First-principles data

Formula  Symmetry  Case  lab value  Theory  Remark  Result
NaNbS$_{2}$  P6$_{3}$/mmc, hexagonal  ε$_{biax}$ = -2.4% in the (10$\bar{1}$0) plane  -  PET-MAD-S 1.6 (machine-learned potential)  -  frequency of the lowest Γ-point optical mode (negative values denote imaginary frequencies) 60.59 cm⁻¹
NaF  F$\bar{4}$3m, cubic  -  NaF (villiaumite, Fm-3m): density = 2.78 g/cm³  DFT-LDA  -  density ρ 2.265 g/cm3; avg. NN distance r$_{NN}$ 2.154 angstrom; length of lattice vector a 4.975 angstrom; minimum Na–neighbor distance d$_{min}$ 2.154 angstrom
Bi2FeAlO6  Pmm2  -  -  rev-vdW-DF2  not the ground state  magnetic moment per atom 0.5 μB per atom
β-pyrochlore RbOs$_{2}$O$_{6}$  -  -  volume = 14.37 Å³/atom (300 K, diffraction)  MACE-MPA-0 (machine-learned potential)  -  mean atomic volume 15 Å³ per atom
Ga$_{3}$As$_{2}$Sb  P2/m, monoclinic  -  -  LDA (VWN)  -  calculated band gap E$_{g}$ 0.0 eV
WMoSi$_{4}$  C2/m, monoclinic  ε$_{biax}$ = +2% in the (001) plane  -  PET-OMAD-S (machine-learned potential)  -  elastic strain energy 14.46 meV per atom; average in-plane stress (σ$_{xx}$ + σ$_{yy}$)/2 (tensile > 0) 8.533 GPa
Fe$_{3}$Sn  Fm$\bar{3}$m, cubic  -  -  MACE-MPA-0 (machine-learned potential)  -  frequency of the lowest Γ-point optical mode (negative values denote imaginary frequencies) 166.4 cm⁻¹
hcp Cu  -  ε$_{biax}$ = -2.4% in the (11$\bar{2}$0) plane  -  GGA-PBEsol  without LO-TO splitting  top zone-centre optical mode 287 cm⁻¹
Cd$_{3}$Mg$_{4}$S$_{4}$Se$_{3}$  R3m, rhombohedral  -  -  DFT-LDA  -  directionally averaged hole effective mass (harmonic mean) 0.435 m_e
CdCuO$_{2}$  P3m1, trigonal  uniaxial strain ∥ [0001]: +0.8%  -  GGA-PBEsol  -  length of lattice vector a 3.329 angstrom; c-axis length 11.27 angstrom; density ρ 6.383 g/cm3; avg. NN distance r$_{NN}$ 2.023 angstrom; shortest O–neighbor distance in the first coordination shell 1.910 angstrom; d$_{max}$ from O to its first coordination shell 2.201 angstrom
ScInSb$_{2}$S$_{6}$  -  2D form  -  GGA-PBE  -  calculated smallest direct gap 1.431 eV
W$_{2}$S$_{3}$Te  Imm2, orthorhombic  [100] axis strained by +1%, remaining dimensions unchanged  -  rev-vdW-DF2  doubtful: the gap is so narrow that the bands may be inverted  average electron effective mass 0.42 m_e
Pd$_{6}$Ge$_{2}$Si  P$\bar{6}$2m, hexagonal  ε$_{biax}$ = +1.2% in the (0001) plane  -  PET-MAD-S 1.6 (machine-learned potential)  -  elastic strain energy 1.097 meV per atom; average in-plane stress (σ$_{xx}$ + σ$_{yy}$)/2 (tensile > 0) 0.935 GPa
PbBi$_{5}$  P$\bar{6}$2m, hexagonal  pressure: 6 GPa  -  MACE-MPA-0 (machine-learned potential)  -  mean atomic volume 29 Å³ per atom
emplectite (CuBiS$_{2}$)  -  -  volume = 21.81 Å³/atom (diffraction)  PET-OMAD-S (machine-learned potential)  -  mean atomic volume 21 Å³ per atom
LaIr5  P6/mmm  -  volume = 17.68 Å³/atom (diffraction)  r²SCAN  -  mean atomic volume 18 Å³ per atom
Ga2AlPAs2  P3m1  -0.5% biaxial strain in the (0001) plane  -  GW (G₀W₀@PBE)  -  calculated band gap E$_{g}$ 1.6 eV
Hf$_{2}$Ta$_{2}$NbC$_{5}$  R$\bar{3}$m, rhombohedral  ε$_{biax}$ = -2% in the (0001) plane  -  optB88-vdW  -  density of states within about 0.2 eV of the Fermi energy 0.268 states/eV per atom
alpha-AlF3  R-3c  +2% biaxial strain in the (0001) plane  unstrained AlF3 (R-3c): volume = 10.90 Å³/atom (diffraction)  GGA-PBEsol  -  mean atomic volume 12 Å³ per atom
BaCaNI  Pmm2, orthorhombic  -  -  GGA-PBE  -  calculated band gap E$_{g}$ 0.0 eV
Al$_{3}$AsSb$_{2}$  I$\bar{4}$m2, tetragonal  -  -  AM05  -  calculated smallest direct gap 0.966 eV
ReCrO4  Immm  +2.25% uniaxial strain along [001]  -  GGA-PBE  -  length of lattice vector a 5.616 angstrom; unit-cell edge length b 6.571 angstrom; c-axis length 6.958 angstrom; density ρ 7.818 g/cm3; avg. NN distance r$_{NN}$ 1.942 angstrom; shortest Cr–neighbor distance in the first coordination shell 1.913 angstrom
Si$_{3}$Ge$_{5}$  P$\bar{4}$3m, cubic  -  -  MACE-MPA-0 (machine-learned potential)  -  bulk modulus B$_{0}$ 76 GPa
CSi$_{2}$  Cm, monoclinic  -  -  PET-MAD-S 1.6 (machine-learned potential)  -  mean atomic volume 13 Å³ per atom